Simulation summary

GFN1-xTB (tight binding) run on trigonal PtS2 in P-3m1, +0.8% biaxial strain in the (0001) plane finished: volume per atom = 16.2 Å3/atom [experiment: unstrained PtS2 (P-3m1): volume 18.26 Å³/atom (diffraction)]
MACE-MPA-0 (machine-learned potential) run on Mg2Cu2SiGeO8 in Imm2 finished: volume per atom = 10.3 Å3/atom
PBE run on orthorhombic ordered PdGe0.5Si0.5 in Pmn2_1, +1% uniaxial strain along [010] finished: volume per atom = 15.9 Å3/atom
PET-OMAD-S (machine-learned potential) run on rhombohedral ordered K0.5Li0.5BiO3 in R32, at 3 GPa finished: volume per atom = 13.2 Å3/atom
PBEsol run on tetragonal VF2 in P4_2/mnm, +0.5% biaxial strain in the (001) plane finished: volume per atom = 12.2 Å3/atom [experiment: unstrained VF2 (P42/mnm): volume 12.44 Å³/atom (diffraction)]
LDA run on trigonal Cu2Al3 in P-3m1, +1.6% biaxial strain in the (0001) plane finished: volume per atom = 14.6 Å3/atom
PET-MAD-S 1.6 (machine-learned potential) run on orthorhombic TiNbAl4 in Amm2 finished: volume per atom = 15.8 Å3/atom
r2SCAN run on trigonal ordered In1.5Al1.5N2P in P3m1 finished: volume per atom = 16.1 Å3/atom